Computed values

In the lab, SnZr3 (Pm-3n) shows a volume of 22.31 Å³/atom (diffraction). With r2SCAN meta-GGA, we obtain for A15 SnZr₃ a volume of 22.4 Å³/atom.
With r2SCAN+rVV10, we obtain for AuS2Cl2 in P-1 a volume of 25.2 Å³/atom.
Calculations on UNa₅O₆ in C2/m with r2SCAN meta-GGA yield a volume of 13.0 Å³/atom.
With r2SCAN+rVV10, we obtain for SrRa₂Se₃ in P3̄m1 a volume of 36.2 Å³/atom.